At the PBEsol level, CrB-type niobium monoboride (-0.5% [010] uniaxial strain) shows a ρ(300 K) of 9 μΩ·cm. Experimentally, unstrained NbB (CrB type, Cmcm) has a resistivity of 64.5 μΩ cm (ceramic, hot-pressed). At the PET-OMAD-S (machine-learned potential) level, Sr2Si (Pnma) shows a VRH shear modulus G of 21.40 GPa, a Hill Young's modulus EH of 51.55 GPa, a Hill-averaged Poisson ratio of 0.205, a longitudinal sound speed in the polycrystalline material of 4.043 km s⁻¹, a speed of sound (shear waves, polycrystal) of 2.463 km s⁻¹ and a Debye temperature from elastic wave velocities of 255.4 K. According to r2SCAN, fluorite-type lanthanum dihydride (Fm-3m, no. 225) (under biaxial strain of +3% in the (001) plane, other dimensions fixed) has an ab-plane ρ × λ of 18.42 10⁻¹⁶ Ω m², a ρ0λ along c of 17.51 10⁻¹⁶ Ω m², a strain energy of 11.57 meV per atom and a mean in-plane stress (negative in compression) of 3.866 GPa. According to PBEsol, tetragonal VZrCSi (P4/mmm, no. 123) has a compression modulus of 172 GPa. At the PET-MAD-S 1.6 (machine-learned potential) level, alpha-titanium (P6_3/mmc, no. 194) (under biaxial strain of +1.6% in the (0001) plane, other dimensions fixed) shows a strain energy of 6.727 meV per atom and a mean in-plane stress (negative in compression) of 3.819 GPa. According to PBE, rhombohedral calcium subnitride (R-3m, no. 166) (P = 1 GPa) has a DOS near EF (about ±0.2 eV) of 0.295 states/eV per atom, a Fermi-surface average of vF of 4.695 10⁵ m/s, a free-carrier plasma energy averaged over all directions of 2.745 eV, a free-carrier plasma energy in the ab plane of 3.286 eV, a c-axis Drude plasma frequency of 1.006 eV and a product of resistivity and electron mean free path, averaged over directions of 31.09 10⁻¹⁶ Ω m². When Ca2N (R-3m) at ambient pressure is measured, the plasma energy is 2.78 eV (Drude-Lorentz fit to reflectivity). According to PET-OMAD-S (machine-learned potential), half-Heusler LuPtSb has a compression modulus of 102 GPa. At the optB86b-vdW level, 4H-Ag (P63/mmc) shows a DOS near EF (about ±0.2 eV) of 0.275 states/eV per atom and a Fermi-surface average of vF of 13.66 10⁵ m/s.